Simulation summary

When the (001) facet of yttrium copper silicide (Y3Cu4Si2) (C2/m) (t_film = 15.3 Å) is calculated with HISS, the theoretical energy band gap is 0.0 eV.
We ran PBEsol on a neutral Cu vacancy (site 1 of 3) in Ba2 Cu4 Ge1 Sb3 (P-4m2) (30-atom cell, μi = μi(pure element)) and found that its energy of formation is 0.4 eV.
When a Ta dopant on a Ti site in C5 Si3 Ti2 (I-4m2) (on 1 of 10 sublattice sites) is calculated with PBEsol (remark: doubtful), the theoretical maximum gap around the Fermi energy is 0.230 eV.
We ran r2SCAN+D3(BJ) on 1T-titanium(IV) selenide and found that its volume is 22 Å³/atom. As measured, TiSe2 (P-3m1) has a volume of 21.60 Å³/atom (diffraction).
When Cd substituting for Ga (2-fold site) in ScNiGa4 (P21/m) (1 in 16) is calculated with MACE-MPA-0 (machine-learned potential), the energy of substitution is 0.6 eV.
When ordered BaCdPBr0.25Cl0.75 (R3m) is calculated with PET-MAD-S 1.6+D3(BJ) (machine-learned potential), the C44 is 2.86 GPa, the highest zone-center phonon frequency of the computed cell is 288.0 1/cm, the excess enthalpy over a mechanical mixture of R3m BaCdPCl and R3m BaCdPBr is 1.172 meV atom⁻¹ and the isotropic Poisson ratio (VRH) is 0.363.
We ran SG4 on a Pb dopant on a Ga site in intermetallic LaIr2Ga2 (I4/mmm) (on 1 of 10 sublattice sites) and found that its electronic DOS in a window of about ±0.4 eV centered on the Fermi energy is 0.465 states/eV per atom.
We ran SevenNet-l3i5 (machine-learned potential) on a neutral Ca vacancy (site 1 of 2) in intermetallic Ca3Mg4La (P4/mmm) (32-atom cell, μi = μi(pure element)) and found that its energy of formation is 1.1 eV.
When the (100) facet of europium gold germanide (EuAu2Ge2) (I4/mmm) (t_film = 8.8 Å) is calculated with HSE06, the spin polarization P close to the Fermi level is 0.85 % and the largest atomic spin magnetic moment is 6.992 μB.
We ran HSE06+D3(BJ) on a neutral Se vacancy (site 2 of 6) in ordered In0.5Ga0.5Se0.75Te0.25 (Pm) (32-atom cell, μi = μi(pure element)) (remark: doubtful: it includes the strain energy of another functional's geometry) and found that its energy of formation is 2.9 eV.
We ran rev-vdW-DF2 on an I dopant on a Te site (site 5 of 5) in ordered BiSbS0.5Te2.5 (Cm) (on 1 of 15 sublattice sites) (remark: doubtful) and found that its energy of substitution is -0.1 eV.
We ran rev-vdW-DF2 on the (110) facet of intermetallic TaW5Mo4 (P4/mmm) (t_film = 4.5 Å) (remark: doubtful) and found that its electronic DOS in a window of about ±0.2 eV centered on the Fermi energy is 1.050 states/eV per atom.
We ran rev-vdW-DF2 on a two-dimensional structure of Ca1 Cl1 S1 Tl1 (R3m) (1L) (remark: doubtful) and found that its electron affinity (EA) is 4.3 eV.
We ran HSE06 on a Cd dopant on a Zn site in As1 La2 O2 Sb1 Zn2 (P4mm) (on 1 of 8 sublattice sites) and found that its theoretical maximum gap around the Fermi energy is 0.993 eV and its theoretical E_LUMO − E_HOMO is 0.993 eV.
When β-Mn3Al9Si is calculated with LDA (remark: doubtful: the moment doesn't fit the electron count, so bands are partly filled on this k-mesh), the largest atomic spin magnetic moment is 0.884 μB.
We ran LDA on a C dopant on a N site (site 1 of 2) in hafnium niobium molybdenum nitride (HfNb4MoN6) (R3) (dopant: C, 16.7%) and found that its electronic DOS in a window of about ±0.4 eV centered on the Fermi energy is 0.299 states/eV per atom.
We ran HSE06 on intermetallic Co3Pd5Ni2 (P3m1) and found that its largest atomic spin magnetic moment is 2.317 μB.
We ran r2SCAN+rVV10 on a neutral Ru vacancy (site 2 of 4) in Ru2Co3Ni (Pm) (36-atom cell) and found that its electronic DOS in a window of about ±0.4 eV centered on the Fermi energy is 1.025 states/eV per atom, its spin polarization P close to the Fermi level is -28.59 %, its net spin magnetisation per cell is 41.69 μB and its largest atomic spin magnetic moment is 2.006 μB.
When a two-dimensional structure of Ga1 Sb1 Te3 (P21/m) (1L) is calculated with HSE06+D3, the theoretical energy band gap is 0.7 eV.
We ran LDA on the (100) facet of rubidium manganese phosphide (RbMnP) (P4/nmm) (t_film = 13.4 Å) and found that its electron work function is 2.3 eV.
We ran MACE-MPA-0 (machine-learned potential) on chalcopyrite cadmium tin diarsenide (I-42d) and found that its Hill-averaged shear modulus GH is 14.35 GPa, its Hill Young's modulus EH is 39.11 GPa, its C11 is 61.61 GPa, its C12 is 43.70 GPa, its C13 is 40.72 GPa and its C33 is 55.41 GPa. In the lab, it shows a Young's modulus of 75 GPa.
We ran HSE06+D3 on a two-dimensional structure of Au1 H1 S1 (Aem2) (number of layers: 3) and found that its energy of cleavage is 0.3 J m⁻².
When Ag1 C2 O2 (P21/c) is calculated with mBEEF (remark: doubtful: it includes the strain energy of another functional's geometry), the enthalpy of formation is -0.5 eV per atom.
When the (11-20) facet of hafnium zirconium niobium nitride (Hf2ZrNbN4) (R-3m) (t_film = 6.3 Å) is calculated with r2SCAN+D3(BJ), the electron work function is 3.1 eV.
We ran HSE06 on a Na dopant on a Zr site in zirconium titanium vanadium nitride (Zr2Ti2VN5) (R-3m) (on 1 of 8 sublattice sites) (remark: doubtful: the cells may differ in a second way, such as a distortion that only some of them made, so their differences needn't come from the stated change) and found that its energy of substitution is 1.7 eV.
We ran HSE06 on mercury gallium aluminum telluride (HgGaAlTe4) (I-4) and found that its theoretical maximum gap around the Fermi energy is 1.888 eV and its theoretical E_LUMO − E_HOMO is 1.888 eV.
We ran HSE06 on the (110) surface of MgHf4Zn5 (P4/mmm) (9.1 Å film) and found that its theoretical energy band gap is 0.0 eV.
When calcium cobalt nickel oxide (Ca4Co3NiO4) (Fmmm) is calculated with PBEsol, the electronic DOS in a window of about ±0.4 eV centered on the Fermi energy is 0.487 states/eV per atom, the spin polarization P close to the Fermi level is -80.35 %, the largest atomic spin magnetic moment is 1.054 μB and the excess enthalpy over a mechanical mixture of P42/mmc CaNiO and P42/mmc CaCoO is 10.10 meV atom⁻¹.
When a neutral S vacancy (site 2 of 2) in S4 Se3 Zn7 (R3) (28-atom cell, μi = μi(pure element)) is calculated with r2SCAN, the energy of formation is 4.1 eV.
We ran r2SCAN on a (001) film of ScZrBi (about 8 Å thick (on the ordered crystal's own axes), with Li for the outermost Sc) and found that its electronic DOS in a window of about ±0.2 eV centered on the Fermi energy is 1.074 states/eV per atom.
We ran optB86b-vdW on a neutral Zn vacancy (site 4 of 5) in Mg3Zn5O8 (R3m) (48-atom cell) (remark: doubtful: the moment doesn't fit the electron count, so bands are partly filled on this k-mesh) and found that its net spin magnetisation per cell is 1.751 μB and its largest atomic spin magnetic moment is 0.304 μB.
We ran TM on intermetallic VCr2Mn3 (P4/mmm) and found that its electronic DOS in a window of about ±0.2 eV centered on the Fermi energy is 1.297 states/eV per atom.